Computed values

## rock-salt YBi (Fm-3m)
r2SCAN+SOC results
Poisson's ratio (Hill average): 0.246
longitudinal speed of sound in a polycrystal: 3.684 km/s
transverse speed of sound in a polycrystal: 2.138 km/s
elastic Debye temperature: 223.7 K

## ZnGePSb (Pmm2)
DFT (PBE) results
density: 4.857 g/cm³
mean distance to the nearest neighbour: 2.467 Å
lattice constant a: 4.046 Å
lattice constant b: 4.134 Å
lattice constant c: 5.944 Å
mean distance from the Ge site to its 4 nearest neighbours: 2.550 Å

## tungsten molybdenum silicide (WMoSi4) (C2/m), +3% uniaxial strain along [001]
DFT (PBEsol) results
density of states within about 0.2 eV of the Fermi level: 0.101 states/eV per atom
energy relative to the unstrained cell: 13.45 meV/atom
uniaxial stress, positive in tension: 10.70 GPa

## WZrGe2Si2 (Amm2), on the lattice of WMoGe2Si2
DFT (PBE) results
mean distance to the nearest neighbour: 2.656 Å
mean distance from the Zr site to its 10 nearest neighbours: 2.689 Å

## GeSi5 (C2/m), +2.4% biaxial strain in the (100) plane
Tersoff (force field) results
energy relative to the unstrained cell: 12.55 meV/atom
mean in-plane stress, positive in tension: 3.980 GPa

## ZrPtSe2Te2 (P2/m)
PBE+D3(BJ) results
formation energy: -0.65 eV/atom

## Cd3SeTe2 (P3m1), -2.4% uniaxial strain along [0001]
DFT-LDA results
volume: 30.8 Å³/atom

## GeZrO4 (P21/m)
HSE06@PBE results
computed band gap: 5.49 eV

## YbMg2Bi2 (P-3m1), +2.4% biaxial strain in the (0001) plane
SevenNet-0 (machine-learned potential) results
volume: 31.5 Å³/atom
experimental value: unstrained YbMg2Bi2 (P-3m1): volume = 29.57 Å³/atom (173 K, diffraction)

## WPCl (P-6m2)
DFT-LDA results
density of states within about 0.2 eV of the Fermi level: 0.664 states/eV per atom

## Nb3AsP2 (C2), +0.8% biaxial strain in the (100) plane
DFT (r2SCAN) results
volume: 16.7 Å³/atom

## molybdenum rhenium sulfide (MoReS4), isolated sheet, +1% biaxial strain in its plane
PET-OMAD-S (machine-learned potential) results
remark: without LO-TO splitting
highest zone-center phonon frequency: 404 cm-1

## scandium vanadium cobalt hydride (ScV2CoH6) (Amm2)
DFT-LDA results
volume: 7.0 Å³/atom

## CdZn5O6 (Cm), +1.2% biaxial strain in the (100) plane
DFT-LDA results
volume: 12.2 Å³/atom

## yttrium monoaluminate (R32), +1% biaxial strain in the (0001) plane
DFT (r2SCAN) results
volume: 11.5 Å³/atom
experimental value: unstrained YAlO3 (P63/mmc): volume = 12.34 Å³/atom (diffraction)

## gamma-lithium orthophosphate
DFT (PBE) results
computed smallest direct gap: 5.833 eV
experimental value: optical gap = 8.16 eV (single crystal, 293 K, optical absorption edge at K = 100 cm-1)

## sodium platinum hydride (Na2PtH4) (I4/mmm)
DFT (PBEsol) results
computed band gap: 2.04 eV

## Sn4SSeTe2 (Pm)
rev-vdW-DF2 results
formation energy: -0.40 eV/atom

## LiH2OBr (Cmcm)
DFT (PBEsol) results
remark: doubtful
hole mass (harmonic mean over directions): 1.162 m_e

## hcp Ag (P63/mmc)
MACE-MPA-0 (machine-learned potential) results
elastic Debye temperature: 212.3 K
experimental value: Ag (fcc, Fm-3m): Debye temperature = 226 K (calorimetric, low-temperature limit)

## GeScInSe4 (I-4m2)
optB88-vdW results
remark: doubtful
density of states within about 0.2 eV of the Fermi level: 0.223 states/eV per atom

## scandium aluminum nitride (ScAlN2) (P3m1), +1.2% uniaxial strain along [11-20]
vdW-DF2 results
volume: 13.2 Å³/atom

## titanium(IV) oxide (P3221), -0.8% biaxial strain in the (0001) plane
GFN1-xTB (tight binding) results
volume: 16.9 Å³/atom
experimental value: unstrained TiO2 (P42/mnm): volume = 10.39 Å³/atom (diffraction)

## CoPt (Pm-3m)
LAK results
formation energy: -0.15 eV/atom
experimental value: CoPt (P4/mmm): formation enthalpy = -25 kJ/mol (thermochemical compilation)

## MgAl2CGe (P3m1), at 3 GPa
DFT (r2SCAN) results
lattice constant a: 3.715 Å
lattice constant c: 6.211 Å
density: 3.645 g/cm³
mean distance to the nearest neighbour: 2.259 Å

## zirconium hafnium oxide (Zr3HfO8) (P-4m2), +2.25% biaxial strain in the (001) plane, other dimensions held
GW (G0W0@PBE) results
computed smallest direct gap: 5.358 eV

## CrAl2B2 (Imm2)
PET-OMat-S (machine-learned potential) results
lowest optical phonon at the zone centre (negative if imaginary): 130.8 cm⁻¹

## ZrSb2 (Fddd), -2.25% biaxial strain in the (100) plane, other dimensions held
DFT (PBE) results
computed band gap: 0.00 eV

## BaSr3Al2Nb2O12 (I4mm)
HSE06@PBE results
computed smallest direct gap: 2.507 eV

## Ta2NbSe2Te4 (Cm)
r2SCAN+rVV10 results
remark: doubtful: it includes the strain energy of another functional's geometry
formation energy: -0.60 eV/atom

## indium gallium sulfide (InGaS2), isolated sheet, +1% uniaxial strain along a shortest lattice vector, other dimensions held
DFT (PBE) results
electron affinity: 4.50 eV

## cadmium mercury selenide (CdHgSe2) (P3m1), -1.5% biaxial strain in the (11-20) plane
Stillinger-Weber (force field) results
energy relative to the unstrained cell: 3.666 meV/atom
mean in-plane stress, positive in tension: -1.418 GPa